| compound | space group | case | method | remark | result | experimental value |
|---|---|---|---|---|---|---|
| Cu3Se2 | Cmm2, no. 35 | - | PBEsol | - | density of states within about 0.2 eV of the Fermi energy 0.833 states/eV per atom | - |
| CuZnSSe | P3m1, no. 156 | +1% biaxial strain in the (10-10) plane | PBE | - | density of states within about 0.2 eV of the Fermi energy 0.491 states/eV per atom; Fermi velocity averaged over the Fermi surface 3.792 10⁵ m/s; strain energy per atom 1.144 meV/atom; average in-plane normal stress (+ tensile, − compressive) 0.994 GPa | - |
| AlCu | Cmmm, no. 65 | on the lattice of CoCu | PBEsol | - | density of states within about 0.2 eV of the Fermi energy 0.238 states/eV per atom; Fermi velocity averaged over the Fermi surface 9.423 10⁵ m/s | - |
| Ir3RhAl4 | Im-3m, no. 229 | - | PBE | doubtful | density of states within about 0.2 eV of the Fermi energy 0.277 states/eV per atom | - |
| CoSb2Te4 | - | two-dimensional crystal | PBE | doubtful | density of states within about 0.2 eV of the Fermi energy 0.439 states/eV per atom | - |
| NbTiN2 | P4/mmm, no. 123 | -2% biaxial strain in the (100) plane | WC | - | density of states within about 0.2 eV of the Fermi energy 0.429 states/eV per atom; Fermi velocity averaged over the Fermi surface 8.142 10⁵ m/s | - |
| VTe2 (vanadium ditelluride) | - | two-dimensional crystal | r2SCAN | doubtful | density of states within about 0.2 eV of the Fermi energy 0.600 states/eV per atom; maximum site-projected spin moment 1.633 Bohr magnetons | - |
| CrVBi2 | P-3m1 | +0.8% biaxial strain in the (0001) plane | PBEsol | - | density of states within about 0.2 eV of the Fermi energy 0.964 states/eV per atom; electron spin polarization in an energy window around E_F 58.96 %; maximum site-projected spin moment 2.980 Bohr magnetons; strain energy per atom 0.861 meV/atom; average in-plane normal stress (+ tensile, − compressive) 0.791 GPa | - |
| Ni3Fe | C2/m | - | WC | - | density of states within about 0.2 eV of the Fermi energy 1.174 states/eV per atom; Fermi velocity averaged over the Fermi surface 2.549 10⁵ m/s; electron spin polarization in an energy window around E_F -70.72 %; maximum site-projected spin moment 2.611 Bohr magnetons | Ni3Fe (phase not stated): ordered moment = 2.91 μB (for Fe) |
| CuSn3O4 | P4mm, no. 99 | - | r2SCAN+rVV10 | - | density of states within about 0.2 eV of the Fermi energy 0.204 states/eV per atom | - |
| CuZn3 | P63/mmc, no. 194 | - | PBE | - | density of states within about 0.2 eV of the Fermi energy 0.217 states/eV per atom | - |
| rock-salt lanthanum monosulfide | Fm-3m, no. 225 | - | optB88-vdW | - | density of states within about 0.2 eV of the Fermi energy 0.588 states/eV per atom; Fermi velocity averaged over the Fermi surface 6.854 10⁵ m/s; Voigt–Reuss–Hill shear modulus 40.48 GPa; Young's modulus (Voigt–Reuss–Hill average) 104.4 GPa; elastic constant C11 201.0 GPa; elastic constant C12 23.36 GPa | - |
| V6AlSb | Pm-3 | - | PBEsol | - | density of states within about 0.2 eV of the Fermi energy 1.447 states/eV per atom | - |
| AgBGe | P63/mmc, no. 194 | - | BLYP | doubtful: it relaxed to a cell whose proportions differ from the given one's by over 8% | density of states within about 0.2 eV of the Fermi energy 0.229 states/eV per atom | - |
| TaNb2P3 | I4/mmm | - | LAK | - | density of states within about 0.2 eV of the Fermi energy 0.787 states/eV per atom | - |
| RhCuAl4 | P4/mmm | - | PBEsol | doubtful: the k-mesh, or the interpolation on it, may be too coarse | density of states within about 0.2 eV of the Fermi energy 0.467 states/eV per atom | - |
| In2O (indium suboxide) | Pn-3m, no. 224 | - | LDA (VWN) | - | density of states within about 0.2 eV of the Fermi energy 0.516 states/eV per atom | - |
| Sr2ZrNbO6 | P4/mmm, no. 123 | at 9 GPa | PBEsol | - | density of states within about 0.2 eV of the Fermi energy 0.185 states/eV per atom | - |
| NbZrCrN3 | I4mm, no. 107 | - | r2SCAN | not the ground state | density of states within about 0.2 eV of the Fermi energy 0.335 states/eV per atom; electron spin polarization in an energy window around E_F 0.37 % | - |
| BaTi2SnS6 | P4/mmm, no. 123 | - | r2SCAN | - | density of states within about 0.2 eV of the Fermi energy 0.204 states/eV per atom | - |
| SrLuAl4Ge4 | P2/m, no. 10 | +1.6% biaxial strain in the (001) plane | WC | - | density of states within about 0.2 eV of the Fermi energy 0.230 states/eV per atom | - |
| Pt | Fm-3m | - | AM05 | - | density of states within about 0.2 eV of the Fermi energy 1.771 states/eV per atom; Fermi velocity averaged over the Fermi surface 4.342 10⁵ m/s; ħω_p (directional average) 8.950 eV; orientation-averaged ρλ product 3.427 10⁻¹⁶ Ω m² | plasma energy = 5.15 eV (Drude fit by eye to infrared optical constants) |
| Nb3As | Pm-3n | +1.12% shear strain between [001] and [110] | PBE | doubtful | density of states within about 0.2 eV of the Fermi energy 0.465 states/eV per atom | - |
| FeB-type TiSi | Pnma | +3% biaxial strain in the (010) plane, other dimensions held | PBE | - | density of states within about 0.2 eV of the Fermi energy 0.351 states/eV per atom | - |
| ThCu2Sn2 | P4/nmm | -1% biaxial strain in the (001) plane | r2SCAN | - | density of states within about 0.2 eV of the Fermi energy 0.229 states/eV per atom; strain energy per atom 1.394 meV/atom; average in-plane normal stress (+ tensile, − compressive) -1.333 GPa | - |
| PtWS2Te2 | P3m1, no. 156 | - | PBE | - | density of states within about 0.2 eV of the Fermi energy 0.505 states/eV per atom | - |
| TiWRu2 | P4/mmm | +3% biaxial strain in the (001) plane | PBEsol | - | density of states within about 0.2 eV of the Fermi energy 0.852 states/eV per atom; Fermi velocity averaged over the Fermi surface 3.467 10⁵ m/s; strain energy per atom 30.74 meV/atom; average in-plane normal stress (+ tensile, − compressive) 10.99 GPa | - |
| TaHfCN | R3m, no. 160 | on the lattice of TaNbCN | PBE | - | density of states within about 0.2 eV of the Fermi energy 0.281 states/eV per atom; Fermi velocity averaged over the Fermi surface 8.045 10⁵ m/s | - |
| CoFe | Cmmm | at 4 GPa | PBE | - | density of states within about 0.2 eV of the Fermi energy 0.760 states/eV per atom; Fermi velocity averaged over the Fermi surface 4.087 10⁵ m/s; electron spin polarization in an energy window around E_F -59.38 %; maximum site-projected spin moment 2.643 Bohr magnetons | CoFe (Pm-3m) at ambient pressure: ordered moment = 2.9 μB (for Fe, ordered alloy, neutron diffraction and magnetometer) |
| NbWGeSi3 | Amm2 | +3.6% biaxial strain in the (100) plane | rSCAN | - | density of states within about 0.2 eV of the Fermi energy 0.267 states/eV per atom | - |
| Ta2WCN2 | Amm2, no. 38 | +2.4% biaxial strain in the (100) plane, other dimensions held | PBE | - | density of states within about 0.2 eV of the Fermi energy 0.060 states/eV per atom; strain energy per atom 31.11 meV/atom; average in-plane normal stress (+ tensile, − compressive) 18.16 GPa | - |
| VPtSSe3 | P3m1, no. 156 | +1.6% biaxial strain in the (0001) plane | revTPSS | - | density of states within about 0.2 eV of the Fermi energy 0.415 states/eV per atom; electron spin polarization in an energy window around E_F 76.77 %; maximum site-projected spin moment 1.430 Bohr magnetons | - |